Calculations on Na2TaNbO6 (P4/mmm) with revTPSS (remark: doubtful) yield a hole mass (harmonic mean over directions) of 1.652 m_e.
Calculations on indium(II) sulfide (R3m) with LDA yield a volume of 25.0 Å³ per atom. Experiment gives InS (Pnnm) a volume of 23.29 Å³/atom (diffraction).
With SevenNet-l3i5 (machine-learned potential), we obtain for Eu2SeTe (R-3m) an elastic constant C44 of 28.54 GPa.
With r2SCAN+rVV10, we obtain for ScGaN2 (R-3m) a computed smallest direct gap of 1.700 eV.
Calculations on Ta2NbN3 (P-6) with PBEsol yield a formation energy of -1.37 eV per atom.
With r2SCAN, we obtain for Cr2S3O10 (P2_1/m) a largest spin moment on one atom of 3.730 μB.
With PBE, we obtain for ordered Nb0.75Ta0.25N (Pm-3m) (constrained to the Nb3VN4 lattice) (remark: doubtful) a density of states within about 0.2 eV of the Fermi level of 0.399 states/eV per atom.
With PBE, we obtain for Cs2SnBr3I3 (Fmm2) (ε_biax = +2.4% in the (100) plane) an energy relative to the unstrained cell of 1.448 meV/atom and a mean in-plane stress, positive in tension of 0.207 GPa.
With PBEsol, we obtain for Ti2NbVN4 (C2/m) a lattice constant a of 9.921 Å, a lattice constant b of 2.987 Å, a lattice constant c of 5.163 Å, a density of 6.514 g/cm³, a mean distance to the nearest neighbour of 2.062 Å and a β of the conventional cell of 99.94 °.
Calculations on rock-salt lead monotelluride with RPBE yield a longitudinal speed of sound in a polycrystal of 2.899 km/s, a transverse speed of sound in a polycrystal of 1.711 km/s and an elastic Debye temperature of 170.1 K. Experiment gives it a longitudinal speed of sound of 2807 m/s, or 2.807 km/s, a transverse speed of sound of 1610 m/s (rock-salt, ultrasonic) and a Debye temperature of 130 K (rock salt, 300 K).
With PBE, we obtain for InBPAs (R3m) a formation energy of 0.13 eV per atom.
With PBE, we obtain for TiMg (Pm-3m) an elastic constant C44 of 75.33 GPa and a Poisson's ratio (Hill average) of 0.300.
Calculations on MnFeGaAs (P2_1) (ε_biax = +0.75% in the (010) plane) with LDA yield a magnetic moment of 0.78 μB per atom.
With GW (G0W0 from LDA), we obtain for ordered In0.5Al0.5Sb (P3m1) a computed smallest direct gap of 0.863 eV.
Calculations on 1T-titanium(IV) selenide with PBE+D3(BJ) yield an elastic constant C13 of 18.10 GPa, an elastic constant C33 of 63.31 GPa, an elastic constant C44 of 23.12 GPa and a Poisson's ratio (Hill average) of 0.213. Measurements on it find a C33 of 39 GPa and a C44 of 14.3 GPa (trigonal, single crystal, inelastic neutron scattering).
With EAM (force field), we obtain for Co4Al3Fe (P4/mmm) (ε_biax = +3% in the (100) plane) a volume of 12.9 Å³ per atom.